According to GGA-PBE, Al1 Cu2 O4 Sc1 (No. 164) has an elastic constant C33 of 434.5 GPa, an elastic constant C44 of 26.74 GPa and a hole mass (harmonic mean over directions) of 1.776 m_e. According to GGA-PBEsol, Cu2GaAlO4 (P-3m1) has an elastic constant C33 of 539.1 GPa, an elastic constant C44 of 33.49 GPa, a Poisson's ratio (Hill average) of 0.322, a longitudinal speed of sound in a polycrystal of 6.844 km/s, a transverse speed of sound in a polycrystal of 3.506 km/s and an elastic Debye temperature of 535.1 K. According to DFT-LDA, rutile IrO₂ has an elastic constant C33 of 728.9 GPa and an elastic constant C44 of 116.4 GPa. According to GGA-PBEsol, SiSn (P-3m1) has an elastic constant C33 of 117.8 GPa and an elastic constant C44 of 22.23 GPa. According to DFT-LDA, Ge2 Pb1 Si1 (No. 160) has an elastic constant C33 of 124.9 GPa and an elastic constant C44 of 34.57 GPa. According to GGA-PBEsol, Ni1 Ru1 (No. 123) has an elastic constant C33 of 373.5 GPa, an elastic constant C44 of 197.5 GPa, a Poisson's ratio (Hill average) of 0.299, a longitudinal speed of sound in a polycrystal of 6.466 km/s, a transverse speed of sound in a polycrystal of 3.464 km/s and an elastic Debye temperature of 504.2 K. At the GGA-PBE level, TlLuTe2 (R-3m) shows an elastic constant C33 of 52.98 GPa, an elastic constant C44 of 23.64 GPa, a Poisson's ratio (Hill average) of 0.245, a longitudinal speed of sound in a polycrystal of 2.740 km/s, a transverse speed of sound in a polycrystal of 1.592 km/s and an elastic Debye temperature of 162.0 K. At the GGA-PBE level, gray Se shows an elastic constant C33 of 72.72 GPa, an elastic constant C44 of 13.84 GPa, a Poisson's ratio (Hill average) of 0.224, a longitudinal speed of sound in a polycrystal of 2.117 km/s, a transverse speed of sound in a polycrystal of 1.263 km/s and an elastic Debye temperature of 135.6 K. In the lab, Se (P3121) shows a C33 of 83.6 GPa (single crystal), a C44 of 14.8 GPa (trigonal, single crystal, 298 K), a Poisson's ratio of 0.27, a longitudinal speed of sound of 3350 m/s (293 K) and a Debye temperature of 150 K (hexagonal, low-temperature value). In the lab, Se (amorphous) shows a transverse speed of sound of 0.96 km/s (290 K). According to revPBE+D3, Br2 Mg1 (No. 166) has an elastic constant C33 of 35.51 GPa, an elastic constant C44 of 9.63 GPa and a Poisson's ratio (Hill average) of 0.253. According to r²SCAN, Se1 Te2 Zn3 (No. 119) has an elastic constant C33 of 75.67 GPa, an elastic constant C44 of 36.18 GPa, a Poisson's ratio (Hill average) of 0.286, a longitudinal speed of sound in a polycrystal of 4.031 km/s, a transverse speed of sound in a polycrystal of 2.208 km/s and an elastic Debye temperature of 246.3 K. According to rev-vdW-DF2, Cl3 P1 (No. 173) has an elastic constant C33 of 8.89 GPa, an elastic constant C44 of 5.73 GPa and a Poisson's ratio (Hill average) of 0.278. At the revPBE level, Al1 As2 Ga1 (No. 156) shows an elastic constant C33 of 134.3 GPa, an elastic constant C44 of 31.51 GPa, a Poisson's ratio (Hill average) of 0.243, a Vickers hardness (empirical estimate) of 5.771 GPa, a longitudinal speed of sound in a polycrystal of 5.161 km/s and a transverse speed of sound in a polycrystal of 3.007 km/s. According to DFT-LDA, Al1 As2 B1 (No. 115) has an elastic constant C33 of 191.6 GPa and an elastic constant C44 of 75.22 GPa. According to GGA-PBEsol, wurtzite SiC has an elastic constant C33 of 542.7 GPa, an elastic constant C44 of 148.6 GPa, a Poisson's ratio (Hill average) of 0.178, a Vickers hardness (empirical estimate) of 27.61 GPa, a longitudinal speed of sound in a polycrystal of 12.08 km/s and a transverse speed of sound in a polycrystal of 7.561 km/s. In the lab, SiC (4-layer polytype, P63mc) shows a Knoop hardness of 23.9 GPa (ceramic, 300 g load, mixed 4H/6H, powder with 0.98 wt% O, 3.12 g/cm3). In the lab, SiC (phase not stated) shows a longitudinal speed of sound of 11.94 km/s (ceramic, sintered, 3.16 g/cm3) and a transverse speed of sound of 7.49 km/s. In the lab, SiC (α, P63mc) shows a Poisson's ratio of 0.16 (ceramic, sintered). According to GGA-PBE, Br3 Cs2 Rb1 (No. 139) has an elastic constant C33 of 24.20 GPa and an elastic constant C44 of 3.48 GPa. According to r²SCAN, Cd2 S1 Se1 (No. 160) has an elastic constant C33 of 89.58 GPa, an elastic constant C44 of 13.87 GPa, a Poisson's ratio (Hill average) of 0.368, a longitudinal speed of sound in a polycrystal of 3.884 km/s, a transverse speed of sound in a polycrystal of 1.775 km/s and an elastic Debye temperature of 198.5 K.